Li₃Cu₂SbO₆ [C2/m] by AM05 (remark: doubtful) → density of states within about 0.4 eV of the Fermi level 0.474 states/eV per atom
ScAl3O6 [R3] by revPBE (remark: doubtful: it includes the strain energy of another functional's geometry) → formation energy -2.99 eV/atom
BaMn2F7 [C2/c] by PBE+U → volume 14.4 Å³/atom
Pt₃Ga₃BC [Amm2] by PET-OMat-S (machine-learned potential) → formation energy 0.33 eV/atom
TaNbC₂ [Cm], -1% uniaxial strain along [001] by DFT (PBEsol) → density of states within about 0.4 eV of the Fermi level 0.331 states/eV per atom, energy relative to the unstrained cell 1.646 meV/atom, uniaxial stress, positive in tension -4.982 GPa
dibismuth tritelluride [R3̄m] by GW (G0W0@PBEsol) → calculated smallest direct gap 0.462 eV; vs expt.: smallest direct gap 0.18 eV
In₃AlN₄ [C2/m] by MACE-MPA-0 (machine-learned potential) → formation energy -0.03 eV/atom
fcc palladium by optB86b-vdW → bulk modulus 189 GPa; vs expt.: bulk modulus 195.4 GPa (0 K, low-temperature limit)
GaAl2N3 [P63mc] by DFT (r2SCAN) → lowest optical phonon at the zone centre (negative if imaginary) 92.62 cm⁻¹, mean electronic relative permittivity 4.565, long-wavelength refractive index (mean over directions) 2.136, birefringence (extraordinary less ordinary index) 0.037; vs expt.: GaAl2N3 (alloy, P63mc): refractive index 2.176 (film, in the basal plane, prism coupling at 632.8 nm)
InGaN₂ [Cm] by MS2 → calculated smallest direct gap 0.606 eV; vs expt.: In0.5Ga0.5N (alloy, wurtzite, P63mc): band gap 1.75 eV (film, 295 K, optical absorption)
rock-salt strontium monoselenide [Fm3̄m] by revPBE → calculated smallest direct gap 2.892 eV; vs expt.: smallest direct gap 4.47 eV (NaCl structure, 2 K, at X)
cubic tungstia, +1% biaxial strain in the (001) plane, other dimensions held by GW (G0W0@PBE) → calculated smallest direct gap 2.132 eV; vs expt.: unstrained WO3 (P21/c): smallest direct gap 3.5 eV (direct optical gap, photoelectrochemical)
CuCd [Pm3̄m], +0.5% biaxial strain in the (001) plane by optB88-vdW (remark: without LO-TO splitting) → highest zone-center phonon frequency 148 cm-1
Li2Co3VO8 [R-3m] by DFT (r2SCAN) → net magnetic moment 0.00 μB/atom
HfTi₂VS₈ [Pmmm] by DFT (PBE) → net magnetic moment 0.08 μB/atom
Ge₂ZrSnO₆ [P4/mmm] by DFT (LDA) → shear modulus (Hill average) 75.03 GPa, Young's modulus (Hill average) 197.9 GPa, elastic constant C11 281.5 GPa, elastic constant C12 176.3 GPa, elastic constant C13 95.71 GPa